{"compound": "Ag2CO3", "space_group": "C2/m, no. 12", "system": "cell parameters taken from Na2CO3", "expt.": "unstrained Ag2CO3 (monoclinic, P21/m): band gap 2.5 eV", "method": "DFT-HSE06", "computed band gap [eV]": 2.32}
{"compound": "ScGaN2", "space_group": "R-3m", "method": "PBE0", "computed band gap [eV]": 2.64}
{"compound": "rutile GeO2", "space_group": "P42/mnm, no. 136", "system": "-1% [001] uniaxial strain", "expt.": "unstrained GeO2 (rutile, P42/mnm): band gap 4.68 eV", "method": "HSE06@PBE", "computed band gap [eV]": 3.58}
{"compound": "NbSn3Se8", "space_group": "P-6m2, no. 187", "system": "cell parameters taken from NbMo3Se8", "method": "DFT-r2SCAN", "computed band gap [eV]": 0.00}
{"compound": "ordered ZnS0.5Se0.5", "space_group": "P3m1, no. 156", "method": "DFT-HSE06", "computed band gap [eV]": 2.53}
{"compound": "NiPtTe2", "space_group": "P-3m1, no. 164", "method": "HSE03", "computed band gap [eV]": 0.00}
{"compound": "YScAlN3", "space_group": "Imm2", "method": "DFT-r2SCAN", "computed band gap [eV]": 0.98}
{"compound": "YBaPI2", "space_group": "P-6m2", "system": "at 6 GPa", "method": "DFT-r2SCAN", "computed band gap [eV]": 0.58}
{"compound": "ordered Zr0.5Ti0.5O2", "space_group": "P2/c, no. 13", "system": "(010) biaxial strain, ε = +1%", "expt.": "unstrained Zr0.5Ti0.5O2 (alloy, Pbcn): band gap 3.65 eV (diffuse reflectance at room temperature)", "method": "BLYP", "computed band gap [eV]": 2.82}
{"compound": "Ca5Ga2As6", "space_group": "Pbam, no. 55", "system": "pressurized to 1 GPa", "method": "HSE06@PBE", "computed band gap [eV]": 0.74}
{"compound": "Ta2NbVO10", "space_group": "Pm, no. 6", "system": "(100) biaxial strain, ε∥ = +2%, ε⊥ = 0", "method": "DFT-r2SCAN", "computed band gap [eV]": 1.59}
{"compound": "rock-salt RbCl", "space_group": "Fm-3m", "expt.": "band gap 8.3 eV", "method": "DFT-HSE06", "computed band gap [eV]": 6.18}
{"compound": "Sr3HfZrO7", "space_group": "I4mm, no. 107", "method": "HSE03", "computed band gap [eV]": 4.60}
{"compound": "Nd2CuO4", "space_group": "I4/mmm, no. 139", "system": "(001) biaxial strain, ε = +0.75%", "method": "DFT-HSE06", "computed band gap [eV]": 0.00}
{"compound": "ordered Sn0.5Ge0.5O2", "space_group": "Cmmm, no. 65", "system": "+3% [001] uniaxial strain", "method": "GW (G0W0 from PBE)", "computed band gap [eV]": 2.26}
{"compound": "MnFe", "space_group": "P4/mmm, no. 123", "method": "DFT-PBEsol", "remark": "doubtful", "computed band gap [eV]": 0.00}